DFT results

| Crystal | Space group | System | Functional | Remark | Magnetization M [Bohr magnetons per atom] | measured |
|---|---|---|---|---|---|---|
| Lu2Co2O3Se2 | I4/mmm | - | GGA-PBEsol | not the ground state | 0.52 | - |
| UIrSn2 | Immm | - | GGA-PBEsol | - | 0.57 | - |
| FePt3 | I4/mmm | - | HSEsol | - | 1.18 | Fe0.25Pt0.75 (alloy, Fm-3m): saturation moment per atom 0.94 μB (4.2 K, magnetization) |
| MnMoSe3Te | Pm | - | r2SCAN+rVV10 | doubtful | 0.22 | - |
| BaLaFeTaO6 | I-4 | - | PBEsol+SOC | - | 0.40 | - |
| CoPdCu | Imm2 | - | GGA-PBEsol | - | 0.70 | - |
| Zr2MnPt9 | P4/mmm | - | HISS | - | 0.51 | - |
| Cu2As2O7 | C2/m | - | GGA-PBEsol | - | 0.16 | - |
| EuCoZn3 | Pm-3m | P = 15 GPa | PBEsol+U+SOC | - | 1.39 | - |
| CrWN2 | Cm | ε_biax = -2.25% in the (001) plane | TM | - | 0.00 | - |
| Ce2HfN2S2 | I4/mmm | - | rMS-RPBEl | - | 0.28 | - |
| MoAu2 | P6/mmm | - | GGA-PBEsol | - | 0.09 | - |
| Ni13CoIr2 | P4/mmm | - | r²SCAN | - | 0.68 | - |
| C14H24N2NiO15P4 | C2/c | P = 0.5 GPa | M08-SO | - | 0.03 | - |
| PuSi | Fm-3m | - | HSE06 | not the ground state | 2.53 | PuSi (Pnma): saturation moment per atom 0.165 μB (saturation magnetisation) |
| UHf2O6 | C2/m | - | GGA-PBEsol | - | 0.22 | - |
| Fe3Pd3Pt2Ni2 | Pm | - | optB88-vdW | - | 1.15 | - |
| TiNb3O8 | P-3m1 | - | r2SCAN+D3(BJ) | - | 0.25 | - |
| ZrCrSe4 | P2/m | - | r2SCAN+rVV10 | - | 0.39 | - |
| Hf2CrNi | P4/mmm | - | LDA | - | 0.21 | - |
| Mo3Mn2 | P4/mmm | - | r²SCAN | doubtful | 0.62 | - |
| SrNi3O4 | Cmmm | - | PBEsol+U | - | 0.25 | - |
| TiHf2VO8 | C222 | ε_biax = -2% in the (100) plane | OFR2 | - | 0.08 | - |
| TaMoCo5Pt | P4/mmm | at the lattice parameters of TaMoCo5Ni | r²SCAN | - | 0.24 | - |
| Ba3FeSn2O9 | P-3m1 | - | PBEsol+SOC | - | 0.27 | - |
| CoPd2Ni5 | Cmmm | - | r²SCAN | - | 0.79 | - |
| ordered MnAl0.5Ga0.5 | P4/mmm | at the lattice parameters of Mn2CuGa | r²SCAN | - | 1.40 | - |
| NiMoO4 | Cmcm | spins up-up-down-down | rVV10+U | - | 0.00 | - |
| Fe2Pt3Ni3 | Cm | - | HSE06 | - | 1.28 | - |
| V4Mn5O12 | C2/c | - | GGA-PBEsol | - | 1.43 | - |
| Mg2MnAs2O8 | P-1 | - | AM05 | - | 0.38 | - |
| CoPdNi5 | Imm2 | - | r²SCAN | - | 0.84 | - |